Computed values

As$_2$Ge$_2$NbTi (P4mm, #99) was studied in PET-MAD-S 1.6 (machine-learned potential), where its volume per atom equals 17 A^3/atom.

O$_6$Pb$_3$Sn (R$\bar{3}$, #148) (uniaxial strain ε = +1% along [11$\bar{2}$0]) was studied in GGA-PBEsol (remark: without LO-TO splitting), where its highest-frequency Γ mode without LO–TO splitting equals 631 cm⁻¹.

Rh3Pd3Zn3In2Ga (Cmm2) was studied in r²SCAN (remark: doubtful: the cell and its end members may not have kept one structure), where its RhPdZnGa–RhPdZnIn mixing energy (P4mm endmembers as reference) equals 17.89 meV per atom.

Al2PBi (I-42d) (+3% uniaxial strain along [001]) was studied in PET-OMat-S (machine-learned potential), where its volume per atom equals 26 A^3/atom.

Within DD-PBE0, BaN$_2$Zr (P4/nmm, #129) (under an applied pressure of 12 GPa) is found to have a computed direct band gap of 1.880 eV. As measured, BaN2Zr (P4/nmm) at ambient pressure has a smallest direct gap of 1.99 eV (298 K, diffuse reflectance).

Al$_4$N$_3$P (P$\bar{4}$3m, #215) was studied in GGA-PBEsol, where its volume per atom equals 13 A^3/atom.

Ru3Ge2 (P-3m1) was studied in GGA-PBEsol, where its volume per atom equals 15 A^3/atom.

Within PET-OMAD-S (machine-learned potential), BaSrAgBi (F-43m) (+4.5% biaxial strain in the (111) plane) is found to have a volume per atom of 36 A^3/atom.

Within r²SCAN, CaIrPtSi2 (I-4m2) (remark: without LO-TO splitting) is found to have a highest-frequency Γ mode without LO–TO splitting of 465 cm⁻¹.

LaNbSe4 (C2/c) was studied in M06 (remark: doubtful), where its computed energy gap equals 1.1 eV.

AlRuTa (I4mm, #107) (constrained to the MoRuAl lattice) was studied in GGA-PBEsol, where its resistivity ρ at 300 K equals 51 μΩ cm.

Within LDA+U, CsI$_3$V (P6$_3$/mmc, #194) (remark: not the ground state) is found to have a largest atomic spin magnetic moment of 2.686 Bohr magnetons. In experiments on it, the ordered moment is 1.64 μB (CsNiCl3 type, for V, neutron diffraction).

Within r²SCAN, Hf$_4$SSe$_3$Ta$_4$ (I4mm, #107) (remark: doubtful: it includes the strain energy of another functional's geometry) is found to have an E$_f$ of -0.9 eV/atom.

Within GGA-PBEsol, CoIn$_2$Sc$_3$ (P4/mmm, #123) (biaxially strained by +2.4% in the (110) plane) (remark: doubtful) is found to have a spin polarisation near the Fermi level of -5.42 % and an elastic strain energy of 10.54 meV per atom.

Within MS-PBEl, V$_5$W$_3$ (Cmmm, #65) is found to have an electronic DOS in a window of about ±0.2 eV centered on the Fermi energy of 1.126 states/eV per atom.

Within r2SCAN+SOC, Ir$_4$ScY (F$\bar{4}$3m, #216) is found to have a volume per atom of 17 A^3/atom.